At the DFT-PBE level, KLaTi2O6 [Pmm2] (on the lattice of KLaZr2O6) shows an orientationally averaged effective hole mass (harmonic average) of 1.735 m0.
According to DFT-PBE, NdNi4B [P6/mmm, No. 191] has an atomic volume of 13 A^3/atom. In experiments on it, the volume is 12.74 Å³/atom (diffraction).
At the DFT-PBE level, NiMn2Se4 [Fd-3m, No. 227] (remark: doubtful) shows an atomic volume of 20 A^3/atom.
At the PBE+D3(BJ) level, VPtSe4 [C2/m, No. 12] shows a distance from platinum to the closest atom in its first coordination shell of 2.518 Å and a largest Pt–ligand distance in the first coordination shell of 2.539 Å.
According to WC, Al3P2As [P3m1, No. 156] (+6.75% [1-100]/[11-20] shear strain) has a calculated E_g (direct) of 2.040 eV.
At the CHGNet 0.3.0 (machine-learned potential) level, SnGeO4 [Cmmm] (-2% biaxial strain in the (001) plane) shows a ΔE vs. the undeformed cell of 7.756 meV atom⁻¹ and a half-trace of the in-plane stress tensor (compression negative) of -5.708 GPa.
According to DFT-PBEsol, WMoIrCu [Pmm2, No. 25] has a lattice constant a of 2.714 Å, a b of 4.358 Å, a c-axis lattice parameter of 4.776 Å, a density ρ of 15.74 g/cm^3 and an average nearest-neighbour interatomic distance of 2.681 Å.
According to PBE+D3(BJ), KO3Cl phase II [R3m] (on the lattice of KO3Br) has a calculated E_g (direct) of 5.128 eV. When unstrained KO3Cl (P21/m) is measured, the band gap is 8.0 eV (reflection and photoemission yield spectra).
According to DFT-PBE, InGaAl2As2Sb2 [Pm, No. 6] (-2.4% (001) biaxial strain) has a ΔE vs. the undeformed cell of 11.38 meV atom⁻¹ and a half-trace of the in-plane stress tensor (compression negative) of -2.705 GPa.
At the SevenNet-0 (machine-learned potential) level, RbSO2F [P21/m] (-1% biaxial strain in the (001) plane) shows a ΔE vs. the undeformed cell of 0.432 meV atom⁻¹ and a half-trace of the in-plane stress tensor (compression negative) of -0.331 GPa.
According to mBJ, Ba3Ti2PbO9 [Amm2] has an electron effective mass m* of 0.53 m0.
According to DFT (LDA), Fe9Pt2Pd [P4/mmm, No. 123] has a total magnetic moment per atom of 1.9 μB/atom.